Crystal	Symmetry	Case	Functional	Volume [Å³/atom]	lab value
BAlP2	P-4m2, #115	-	LDA	15.4	-
AgNaO	P4/mmm, #123	under an applied pressure of 2.5 GPa	PBEsol	14.7	AgNaO (I-4m2) at ambient pressure: volume 17.37 Å³/atom (diffraction)